DFT results

| formula | space group | case | experiment | functional | remark | result |
|---|---|---|---|---|---|---|
| rhombohedral Sn2SBr2 | #166 | - | - | evGW0@r²SCAN | - | calculated lowest direct bandgap 1.421 eV |
| trigonal AlGa7Se5S3 | #156 | - | - | BEEF-vdW | - | calculated lowest direct bandgap 1.419 eV |
| trigonal Zr2Sn3SSe9 | #156 | - | - | GLLB-SC | - | calculated lowest direct bandgap 1.507 eV |
| orthorhombic ordered Cs0.75Na0.25Te | #71 | uniaxial strain ∥ [001]: +1.6%, transverse dimensions constant | - | B1WC | - | calculated lowest direct bandgap 1.675 eV |
| orthorhombic Zn3Hg2MgTe6 | #25 | - | - | SCAN | - | calculated lowest direct bandgap 0.666 eV |
| MoSSe | Cm | - | - | rev-vdW-DF2 | - | calculated lowest direct bandgap 1.415 eV |
| trigonal Pt2HfSe5Te | #156 | +1.5% equibiaxial strain in (0001) | - | r²SCAN | doubtful: the gap is so narrow that the bands may be crossed or inverted | calculated lowest direct bandgap 0.753 eV |
| chalcopyrite magnesium silicon arsenide | #122 | [100]–[001] shear strain: +2.25% | unstrained MgSiAs2 (I-42d): band gap = 1.83 eV | HSE06 | - | calculated lowest direct bandgap 1.810 eV; median energy of optical excitations 5.070 eV; E(ε) − E(0) 1.744 meV/atom; τ_shear 1.066 GPa |